{"formula": "AgAl2V", "sg": "P4/mmm", "case": "neutral aluminum antisite on the silver site, 32-atom supercell", "xc": "AM05", "near-Fermi-level density of states (DOS, window half-width ≈ 0.4 eV) [states/eV per atom]": 0.578}
{"formula": "Pt3Ni3Ge4", "sg": "Amm2", "xc": "r2SCAN meta-GGA", "near-Fermi-level density of states (DOS, window half-width ≈ 0.4 eV) [states/eV per atom]": 0.396}
{"formula": "MgHf2Zr", "sg": "P4mm", "case": "Zn substituting for Mg, 1 in 9", "xc": "HSE06 hybrid DFT", "near-Fermi-level density of states (DOS, window half-width ≈ 0.4 eV) [states/eV per atom]": 0.742}
{"formula": "Mo3Ta", "sg": "P4/mmm", "case": "neutral missing molybdenum atom (next to 4 Mo and 4 Ta), 32-atom supercell", "xc": "r2SCAN meta-GGA", "near-Fermi-level density of states (DOS, window half-width ≈ 0.4 eV) [states/eV per atom]": 0.602}
{"formula": "AuHf4Zn3", "sg": "Pmm2", "xc": "r2SCAN meta-GGA", "near-Fermi-level density of states (DOS, window half-width ≈ 0.4 eV) [states/eV per atom]": 0.785}
{"formula": "L21 AlMn2V", "xc": "WC", "remark": "doubtful", "near-Fermi-level density of states (DOS, window half-width ≈ 0.4 eV) [states/eV per atom]": 0.691, "spin polarisation in the vicinity of the Fermi level [%]": -76.15, "largest local spin magnetic moment μ_spin [μB]": 1.312, "lab value": "ordered moment 1.5 μB (for Mn, give or take 0.3, by neutron diffraction)"}
{"formula": "TaW2SnS8", "case": "sheet", "xc": "HSE06 hybrid DFT", "near-Fermi-level density of states (DOS, window half-width ≈ 0.4 eV) [states/eV per atom]": 0.217}
{"formula": "CaCuSi2", "sg": "Cmcm", "xc": "r2SCAN meta-GGA", "near-Fermi-level density of states (DOS, window half-width ≈ 0.4 eV) [states/eV per atom]": 0.262}
{"formula": "Rh3Sn5Y2", "sg": "Cmc2_1", "xc": "r2SCAN+D3(BJ)", "near-Fermi-level density of states (DOS, window half-width ≈ 0.4 eV) [states/eV per atom]": 0.403}
{"formula": "Co2La", "sg": "P6/mmm", "xc": "DFT-LDA", "near-Fermi-level density of states (DOS, window half-width ≈ 0.4 eV) [states/eV per atom]": 1.110, "spin polarisation in the vicinity of the Fermi level [%]": -48.02, "largest local spin magnetic moment μ_spin [μB]": 0.696}
{"formula": "CsCl-type ruthenium monosilicide", "sg": "Pm-3m", "case": "indium at the ruthenium position, 1 out of 16", "xc": "DFT (PBEsol)", "near-Fermi-level density of states (DOS, window half-width ≈ 0.4 eV) [states/eV per atom]": 0.279}
{"formula": "AgAu3Pd3", "sg": "P6_3/m", "case": "neutral gold antisite on the palladium site, 28-atom supercell", "xc": "HSE06 hybrid DFT", "remark": "doubtful: the average over energy may be far from the value at the Fermi level itself, and can even change the other way", "near-Fermi-level density of states (DOS, window half-width ≈ 0.4 eV) [states/eV per atom]": 0.261}
{"formula": "Mo5N6W", "sg": "R32", "xc": "EV93", "near-Fermi-level density of states (DOS, window half-width ≈ 0.4 eV) [states/eV per atom]": 0.570}
{"formula": "AlY2Zn", "sg": "Amm2", "case": "cadmium at the zinc position, 1 out of 6", "xc": "r2SCAN+SOC", "near-Fermi-level density of states (DOS, window half-width ≈ 0.4 eV) [states/eV per atom]": 0.875}
{"formula": "NbV2Ga2", "sg": "C2/m", "case": "neutral Ga vacancy, 30-atom cell", "xc": "r2SCAN+D3(BJ)", "near-Fermi-level density of states (DOS, window half-width ≈ 0.4 eV) [states/eV per atom]": 0.684}
{"formula": "Ti4ZnAl11", "sg": "P4mm", "case": "V substituting for Ti (site 1 of 4), 12.5% V", "xc": "optB86b-vdW", "near-Fermi-level density of states (DOS, window half-width ≈ 0.4 eV) [states/eV per atom]": 0.384}